Calculated properties

formula; space group; case; experiment; theory; remark; theoretical lowest direct band-gap energy E_dir [eV]
Al3As2Sb; No. 44; -; -; rSCAN; -; 1.437
ordered WS1.5Se0.5; No. 156; -; -; GW (G0W0 from LDA); doubtful; 1.882
4H-SiC; -; +1.2% shear, axes [11-20] and [1-100]; unstrained SiC (cubic, F-43m): smallest direct gap 6.0 eV (300 K); HSE06@PBE; -; 4.383
BaZnSe2; No. 156; 0.5 GPa; -; HSE06@PBE; -; 1.787
orthorhombic MgSiN2; No. 33; cell parameters taken from MnSiN2; MgSiN2 (Pna21): smallest direct gap 6.35 eV (film, optical transmittance); HSE03; -; 5.861
cubic BaTiO3; -; 3 GPa; BaTiO3 (Pm-3m) at ambient pressure: band gap 3.41 eV (thermal gap from high-temperature equilibrium conductivity (above 600 C), conductivity minimum vs PO2); hybrid DFT (HSE06); -; 3.180
LuNbO4; No. 115; -; -; DFT (r2SCAN); -; 2.313
Pb3SeTe2; No. 164; -; -; DFT (r2SCAN); -; 0.994
CdZn2Te3; No. 8; Cm atomic arrangement with 44% mixed pairs; -; HSE06@PBE; -; 1.548
ordered W0.5Mo0.5S2; No. 187; 1.5 GPa; W0.5Mo0.5S2 (alloy, P63/mmc) at ambient pressure: smallest direct gap 1.85 eV (photoluminescence); hybrid DFT (HSE06); -; 2.058
zinc-blende InP; F-43m; +2% biaxial strain in the (001) plane, other dimensions held; unstrained InP (sphalerite, F-43m): band gap 1.35 eV (at Γ); PBE+D4; -; 0.353
HfSSe; No. 156; -3.6% isotropic strain within the (0001) plane; -; optB88-vdW; doubtful: the gap is so narrow that the bands may be crossed or inverted; 1.218
Ga2AlN3; No. 164; 3 GPa; Ga2AlN3 (alloy, P63mc): band gap 4.09 eV (film, photoluminescence peak); DFT (r2SCAN); -; 3.084
ZnO; -; -; band gap 3.2 eV (wurtzite); GW (G0W0 from PBE); -; 2.019
ordered In0.5Ga0.5N; No. 156; (0001) in-plane biaxial strain of +1.5%, no out-of-plane cell relaxation; In0.5Ga0.5N (alloy, wurtzite, P63mc): band gap 1.75 eV (film, 295 K, optical absorption); GW (G0W0 from PBE); -; 0.992
ordered Ba0.5Sr0.5ZrO3; No. 225; 8 GPa; -; DFT (PBE); -; 3.344
Sr2ZrSnO6; No. 225; -; -; DFT (PBEsol); -; 4.171
ordered In0.5Ga0.5As0.75Sb0.25; No. 6; +3% isotropic strain within the (001) plane; -; mBJ; -; 0.236
Cs2LiScCl6; No. 225; 4 GPa; -; PBE0; -; 6.179
ScSr2TaO6; No. 25; under uniaxial strain of +1% in the [100] direction; -; DFT (PBE); -; 1.564
Mo2SSe2Te; P3m1; +4.5% shear strain between [11-20] and [0001]; -; hybrid DFT (HSE06); -; 1.187
cubic perovskite PbSnO3; -; -; PbSnO3 (Fd-3m): band gap 2.8 eV (powder, UV-vis diffuse reflectance); RPBE; -; 2.633
hexagonal Na3Sb; P63/mmc; on the lattice of Na3Bi; Na3Sb (hexagonal, P63/mmc): band gap 1.1 eV (n-type photocathode); hybrid DFT (HSE06); -; 0.918
WMoS2Se2; P-6m2; +3% biaxial strain in the (0001) plane; WMoS2Se2 (alloy, P63/mmc): optical gap 1.74 eV (nanostructure, UV-Vis absorbance); PBE+D3(BJ); doubtful: the gap is so narrow that the bands may be crossed or inverted; 0.361